Simulation summary

| formula | symmetry | system | measured | theory | remark | result |
|---|---|---|---|---|---|---|
| V3Mo2 | I4/mmm, #139 | - | - | r2SCAN | - | electrical resistivity at 300 K 13.6 uOhm cm |
| TiN | - | - | plasma energy 7 eV | rSCAN | - | electronic DOS in a window of about ±0.2 eV centered on the Fermi energy 0.404 states/eV per atom; mean Fermi velocity ⟨v_F⟩ 7.329 10⁵ m/s; isotropically averaged Drude plasma energy 7.868 eV; orientationally averaged ρλ figure of merit 6.032 10⁻¹⁶ Ω m² |
| ScAu2Sb | P4/mmm, #123 | - | - | rev-vdW-DF2 | - | electronic DOS in a window of about ±0.2 eV centered on the Fermi energy 0.436 states/eV per atom; mean Fermi velocity ⟨v_F⟩ 6.143 10⁵ m/s |
| HfSn2Te6 | P-3m1 | - | - | HSE06+D3(BJ) | - | volume per atom 29.5 A^3/atom |
| LaBiO2Cl2 | P4mm, #99 | - | - | HSE06 | doubtful | hole eff. mass (directional harmonic avg.) 1.466 m_e |
| NbPtZn | P-6m2 | - | - | PET-MAD-S 1.6 (machine-learned potential) | - | bulk elastic modulus 187 GPa |
| Fe2Ni | Fd-3m, #227 | - | - | PBEsol | - | total magnetic moment per atom 1.58 Bohr magnetons per atom |
| NaAsS2 | Pm, #6 | - | - | PBEsol | doubtful | ε_∞ (isotropic average) 11.37; Tr(κ_L)/3 at room temperature 2.591 W m⁻¹ K⁻¹; lattice thermal conductivity (κ_xx + κ_yy + κ_zz)/3 at room temperature with one isotope per element 2.597 W m⁻¹ K⁻¹; long-wavelength index of refraction (isotropic average) 3.372 |
| YPt2Al3 | P6/mmm, #191 | - | - | BLYP | - | electronic DOS in a window of about ±0.2 eV centered on the Fermi energy 0.426 states/eV per atom |
| HfTiZrSn | P4mm, #99 | - | - | r2SCAN+SOC | - | theoretical bandgap energy 0.00 eV |
| GeTa2C2Sn | I-4m2 | - | - | HSE06 | - | electronic DOS in a window of about ±0.2 eV centered on the Fermi energy 0.570 states/eV per atom |
| CaHgSe2 | R-3m | - | - | SevenNet-l3i5 (machine-learned potential) | - | formation energy per atom -0.95 eV per atom |
| MgZn4SSe4 | R3m | at 4.5 GPa | - | PBEsol | without LO-TO splitting | highest Γ-point phonon frequency 364 1/cm |
| LaYCuZn | F-43m | - | - | PET-OMat-S (machine-learned potential) | - | longitudinal acoustic velocity (polycrystalline average) 3.708 km s⁻¹; shear sound speed (polycrystalline) 1.898 km s⁻¹; Θ_D (elastic) 220.0 K |
| ordered Mg0.6Zn0.4S0.6Se0.4 | R3m, #160 | external pressure of 3 GPa | - | r2SCAN | - | lattice constant a 3.951 Å; c 48.29 Å; volumetric mass density 3.493 g/cm3; mean distance to the closest neighbouring atom 2.373 Å; shortest Zn–neighbor distance in the first coordination shell 2.307 Å; longest Zn bond length in the first coordination shell 2.427 Å |
| IrRuCu2Al4 | Cmm2, #35 | - | - | PET-OMat-S (machine-learned potential) | - | minimum optical phonon frequency ω_min at the Γ point (imaginary modes negative) 110.2 1/cm |
| IrInS | Pmn21 | - | - | r2SCAN | - | minimum optical phonon frequency ω_min at the Γ point (imaginary modes negative) 69.92 1/cm; Tr(κ_L)/3 at room temperature 11.98 W m⁻¹ K⁻¹; lattice thermal conductivity (κ_xx + κ_yy + κ_zz)/3 at room temperature with one isotope per element 12.28 W m⁻¹ K⁻¹ |
| Al2B4AsP5 | Cm | - | - | PBEsol | doubtful: it relaxed to a cell whose proportions differ from the given one's by over 8% | mixing energy relative to AlB2As3 and AlB2P3 in the P3m1 structure 0.697 meV per atom |
| Ni3In2Sb | P6/mmm, #191 | - | - | HISS | - | electronic DOS in a window of about ±0.2 eV centered on the Fermi energy 0.393 states/eV per atom |
| InGa5As3Sb3 | P3m1, #156 | +0.8% equibiaxial strain in (0001) | - | PET-MAD-S 1.6 (machine-learned potential) | - | volume per atom 27.1 A^3/atom |
| SrAgO2 | P4/mmm, #123 | - | - | HSE06 | - | C33 141.4 GPa; C44 24.57 GPa; Voigt-Reuss-Hill Poisson ratio ν_VRH 0.286; longitudinal acoustic velocity (polycrystalline average) 5.176 km s⁻¹; shear sound speed (polycrystalline) 2.832 km s⁻¹; Θ_D (elastic) 382.5 K |
| ordered AlSe0.5S0.5 | R3m, #160 | - | - | r2SCAN+rVV10 | - | volume per atom 23.3 A^3/atom |
| CaZnSn | P4/nmm, #129 | - | CaZnSn (P63mc): volume 23.86 Å³/atom (diffraction) | r2SCAN | - | volume per atom 24.5 A^3/atom |
| ZrMn4Cu | F-43m, #216 | - | - | HSE06 | - | volume per atom 12.5 A^3/atom |